Simulation summary

Task: estimate the HISS result for the point defect V_In^0 in CoNiInSb (space group Pmma) (periodic cell with 32 atoms).
Answer: density of states within about 0.4 eV of the Fermi energy 0.333 states/eV per atom, near-E_F spin polarization -6.56 %, cell spin magnetic moment 15.17 Bohr magnetons and largest atomic spin magnetic moment 1.810 Bohr magnetons

Q: What does TM give for PbFCl-type NdSeF?
A: The net magnetization is 1.00 μB/atom.

Q: What does GGA-PBEsol give for 2H-silicon?
A: The calculated largest gap near E_F is 0.299 eV and the calculated energy separation between the highest filled and lowest empty states is 0.299 eV.
In experiments on it, the band gap is 1.2 eV (4-layer polytype, optical transmission).

Q: What does r2SCAN+rVV10 give for the (010) surface plane of Ag2SnSSe2 (space group Cmc21) (d_slab = 7.2 Å)?
A: The electron affinity is 4.59 eV.

Task: estimate the HSE03 result for the (100) surface plane of LuCuAs2 (space group P4/nmm) (d_slab = 3.8 Å) (remark: doubtful: it includes the strain energy of another functional's geometry).
Answer: specific surface energy 0.99 J/m²

Q: What does HSE give for the point defect Sb_Zn (4-fold site) in Zn2HfO4 (space group Imma) (1 of 8 replaced) (remark: doubtful: it includes the strain energy of another functional's geometry)?
A: The energy of substitution is 3.76 eV.

Task: estimate the GGA-PBEsol result for Zr substituting for Sc in B2 ScRu (space group Pm-3m) (1 in 16).
Answer: energy of substitution -0.59 eV

Task: estimate the r²SCAN result for GeSi7 (space group R3m).
Answer: lattice constant a 3.868 Å and c lattice constant 75.73 Å

Task: estimate the EAM (force field) result for Cu5Al2 (space group R-3m) (remark: without LO-TO splitting).
Answer: highest optical phonon frequency at Γ 297 cm-1

Task: estimate the GGA-PBEsol result for the point defect Pt_Ir in Mg3Ir3ZnGa2 (space group P-62m) (1 of 9 replaced).
Answer: density of states within about 0.4 eV of the Fermi energy 0.301 states/eV per atom

Q: What does r²SCAN give for the point defect Ge_Sb (site 3 of 3) in Ga6AlAsSb6 (space group Imm2) (1 of 12 replaced)?
A: The calculated largest gap near E_F is 0.594 eV and the calculated energy separation between the highest filled and lowest empty states is 0.000 eV.

Task: estimate the BEEF-vdW result for Sr5CaAs4P2 (space group Amm2) (remark: doubtful: it includes the strain energy of another functional's geometry).
Answer: mixing enthalpy with respect to P-62m Ca3As2P and P-62m Sr3As2P 5.424 meV/atom